Calculated properties

| formula | symmetry | case | functional | remark | result | measured |
|---|---|---|---|---|---|---|
| K₂IrBr₅ | P4/mmm | - | r2SCAN | - | energy of formation -1.22 eV/atom | - |
| Li₄Ba₂SrCaP₄ | C2/m | uniaxial strain ∥ [100]: -0.75% | r2SCAN | - | theoretical band gap 1.22 eV | - |
| Ti₃SiO | Cmcm | - | MS-B86bl | - | density of states within about 0.2 eV of the Fermi level 0.403 states/eV per atom | - |
| MnRu4Pb3 | I4/mmm | - | r2SCAN | - | net moment 0.00 μB/atom | - |
| Nb3VSe8 | P-6m2 | - | LDA | doubtful | volume 19.8 Å³/atom | - |
| HfMo₂Se₂Te₄ | P3m1 | - | rVV10 | - | energy of formation -0.47 eV/atom | - |
| CrNiCo4Al2 | R-3m | - | PET-OMat-S (machine-learned potential) | - | volume 11.4 Å³/atom | - |
| W₃Te₄ | P6₃/m | - | HSE06 | - | lowest optical phonon at the zone centre (negative if imaginary) 52.26 cm⁻¹ | - |
| MoRu₅ | Cmmm | under biaxial strain of +2% in the (001) plane, other dimensions fixed | PBEsol | - | theoretical band gap 0.00 eV | - |
| MnPt₄Ni₅ | P4/m | - | SevenNet-0 (machine-learned potential) | - | bulk modulus 196 GPa | - |
| Ti3NbAl2N2 | P3m1 | - | RPA@r2SCAN | - | energy of formation -1.08 eV/atom | - |
| UAu2Sn | R-3m | +2.25% uniaxial strain along [1-100], other dimensions held | PBEsol | - | net moment 0.00 μB/atom | - |
| La₂Sb₂O₄I₃Br | I4mm | - | rev-vdW-DF2 | - | volume 23.9 Å³/atom | - |
| hexagonal Laves phase Mn₂Co₃Ge | P6₃/mmc | - | PBEsol | - | net moment 1.65 μB/atom | - |
| LaNaSeSO₈ | P3m1 | same cell size and shape as LaAgSeSO₈ | G0W0+BSE | doubtful | binding energy of the lowest direct exciton 2.109 eV; energy of the lowest bright exciton 6.293 eV; refractive index at 589 nm with excitons 1.605 | - |
| α-Mg₂V₂O₇ | P2₁/c | - | LDA | - | volume 11.3 Å³/atom | volume = 11.74 Å³/atom (diffraction) |
| Sr₂CrTaO₆ | P4/mcc | - | r2SCANh | not the ground state | largest spin moment on one atom 2.802 μB; median energy of the optical transitions 9.007 eV | - |
| Li₇TaO₆ | R3 | +1% (101̄0) biaxial strain | G0W0+BSE | - | binding energy of the lowest direct exciton 1.910 eV; energy of the lowest bright exciton 5.592 eV; refractive index at 589 nm with excitons 1.876 | - |
| CsKPdSe2 | Imm2 | - | MACE-MPA-0 (machine-learned potential) | without LO-TO splitting | top optical phonon 212 cm-1 | - |
| W | Fd3̄m | +0.75% (001) biaxial strain | WC | - | density of states within about 0.2 eV of the Fermi level 1.384 states/eV per atom | - |
| CrRhPd₆ | P4/mmm | -1% (110) biaxial strain | r2SCAN+rVV10 | doubtful | net moment 0.00 μB/atom | - |
| C4N4O4Ge | P21/c | on the lattice of C4N4O4Si | r2SCAN+D3(BJ) | - | mean distance to the nearest neighbour 1.224 Å; mean distance from the Ge site to its 4 nearest neighbours 1.788 Å | - |
| Fe4Co5 | I4/mmm | - | MEAM (force field) | without LO-TO splitting | top optical phonon 294 cm-1 | - |
| AgCuS | Pnma | - | r2SCAN | doubtful: it includes the strain energy of another functional's geometry | energy of formation -0.18 eV/atom | - |